r²SCAN+rVV10 gives HfTe2 (Fd-3m) a crystal density of 7.72 g cm⁻³, a decomposition energy ΔE_d (compound minus competing phases) of 21 meV/atom, a cohesive energy of 4.86 eV/atom and a total density of states (TDOS) at E_F of 0.05 per eV per atom.

r2SCAN predicts that the (100) surface of Hf₂Sb (Pnnm) has an E_vac − E_F of 4.20 eV.

r2SCAN gives C₂Cl₂PZr₄ (P6₃/mmc) a net spin moment of 0.00 μB per atom.

r2SCAN predicts that BaLa2Mn2O7 (I4/mmm) (remark: the magnetic order is undecided) has a net spin moment of 0.67 μB per atom.

r2SCAN gives La3Rh3Si2 (Pnma) a cell volume per atom of 21.8 A^3/atom.

r²SCAN+rVV10 gives La₂RbTe₃ (P6₃/mmc) a rigidity modulus of 19 GPa and an elastic modulus (E) of 48 GPa.

r2SCAN gives GaAl2N3 (Cmc21) a crystal density of 4.28 g cm⁻³, a decomposition energy ΔE_d (compound minus competing phases) of 2 meV/atom and a cohesive energy of 5.37 eV/atom.

r2SCAN predicts that Zr9Be8PbSi8Bi (P2/m) has an incompressibility of 110 GPa.

r2SCAN gives V36Au12C25 (Cm) a max. atomic moment of 2.36 μB, a J_s of 0.00 T, an absolute value of the spin polarization at E_F of 0.00 % and a min(E_non-FM) − E_FM of -65 meV per magnetic atom.

r2SCAN predicts that the (331) surface of IrRuY₂ (Fm3̄m) has an E_vac − E_F of 3.51 eV.

r2SCAN gives O₆Tl₂W (P321) a ΔH_f of -1.43 eV/atom.

r²SCAN with the RPA's correction gives NbPd₂Pt (I4/mmm) a RPA-corrected average energy of a set of vacancies of 2.16 eV.

r2SCAN gives Zr2Pb (P63/mmc) a crystal density of 9.43 g cm⁻³, a decomposition energy ΔE_d (compound minus competing phases) of 32 meV/atom, a cohesive energy of 5.04 eV/atom and a total density of states (TDOS) at E_F of 0.33 per eV per atom.

an estimate of Ce³⁺'s light (r²SCAN+U ΔSCF and a learned potential's force constants, scaled to measurement) gives BaCaO₄Si (P3m1) (remark: in a strongly distorted host) an est. Ce(III) 5d-to-4f transition energy in emission of 2.84 eV.

r²SCAN+rVV10 gives GaLiTe₂ (P4̄m2) a rigidity modulus of 14 GPa and an elastic modulus (E) of 38 GPa.

r2SCAN predicts that Ba₂O₈Pt₃ (R3̄m) has a net spin moment of 0.00 μB per atom.

r²SCAN+rVV10 gives Ba₃P₂S₇ (P6₃) a calculated band gap E_g of 2.80 eV.

r²SCAN+rVV10 gives CO₂ (R3̄c) a cell volume per atom of 13.5 A^3/atom. In the lab, CO2 (Pa-3) shows a volume of 14.82 Å³/atom (150 K, diffraction).

HSE06 gives Cd₃ClHHg₂O₅ (C2/m) a calculated band gap E_g of 2.00 eV.

r2SCAN predicts that the (101̄) surface of ordered In₀.₅Al₀.₅Br₂ (Pnna) has a surface formation energy of 0.07 J/m^2.

a search for hops corrected in HSE06 (with a learned potential, which alone relaxed some or all structures) predicts that alpha-MnO₄S (ion: H, by: interstitial, directions: 1) has a hydrogen interstitial migration energy along the most favorable pathway (HSE06) of 0.21 eV.

HSE06 gives AsCs₇Te₂ (P6₃/mmc) a calculated band gap E_g of 0.75 eV.

r²SCAN+rVV10, against HSE06's band edges gives the hydrogen interstitial in ordered Hg₀.₈Cd₀.₂Se (I4̄m2) a formation energy of H_i⁺ at the VBM of 0.62 eV.

r2SCAN predicts that MgNb₂O₅ (Cmcm) has an incompressibility of 165 GPa.

G0W0 from r²SCAN gives B₄CN₃Rb (Cmcm) (start: r²SCAN) a min. E_g^dir (G0W0, r2SCAN start) of 2.88 eV and a r2SCAN-based G0W0 direct–fundamental gap difference of 0.00 eV.

HSE06 with spin-orbit coupling where it matters, over all directions predicts that As₂Ba₃O₈ (R3̄m) has an electron effective mass of 0.41 m_0.

r2SCAN predicts that the (101̄0) surface of 2H-CuO₂Sc (P6₃/mmc) has a surface formation energy of 0.91 J/m^2.

PBEsol gives N₅Nb₃Ta (Cm) a rigidity modulus of 178 GPa and an elastic modulus (E) of 445 GPa.

r²SCAN+rVV10 gives the (101̄2) surface of Er₂RhSi₃ (P6₃/mmc) an E_vac − E_F of 3.47 eV.

r²SCAN+rVV10 predicts that NiGaF7 (P-1) has a max. atomic moment of 0.58 μB and a J_s of 0.00 T.

r2SCAN predicts that L12 LaSn3 (Pm-3m) has a crystal density of 7.41 g cm⁻³, a decomposition energy ΔE_d (compound minus competing phases) of 4 meV/atom and a total density of states (TDOS) at E_F of 0.70 per eV per atom.

HSE06 predicts that Cs7MgTe5F23 (P-1) has a calculated minimum direct band gap of 2.81 eV.